Computed values

In experiments on Cd0.2Zn0.8Se (alloy, zincblende, F-43m), the band gap is 2.37 eV (film, 300 K, spectroscopic ellipsometry). CdZn₄Se₅ (Cm) was studied in HSE06@PBE, where its calculated largest eigenvalue gap in the neighborhood of the Fermi level equals 1.824 eV and its calculated E_LUMO − E_HOMO equals 1.824 eV.
Experiment gives undoped CdCl2 (R-3m) a band gap of 6.4 eV (single crystal, near-normal-incidence reflectance). An indium-on-cadmium substitution in CdCl₂ (cadmium dichloride) (C2/m) (substitution level 1/12) was studied in HSE06@PBE, where its calculated largest eigenvalue gap in the neighborhood of the Fermi level equals 2.861 eV, its calculated E_LUMO − E_HOMO equals 0.873 eV, its net magnetic moment of the simulation cell (spin only) equals 1 μ_B and its maximum atom-resolved spin moment equals 0.253 μ_B.
Within r2SCANh, CdMgTe₂ (P3m1) is found to have a calculated largest eigenvalue gap in the neighborhood of the Fermi level of 2.253 eV and a calculated E_LUMO − E_HOMO of 2.253 eV.
In the lab, undoped HfO2 (phase not stated) shows a band gap of 5.68 eV. A neutral O vacancy in rutile HfO2 (P42/mnm) (24-atom cell) was studied in revPBE, where its calculated largest eigenvalue gap in the neighborhood of the Fermi level equals 2.382 eV and its calculated E_LUMO − E_HOMO equals 1.060 eV.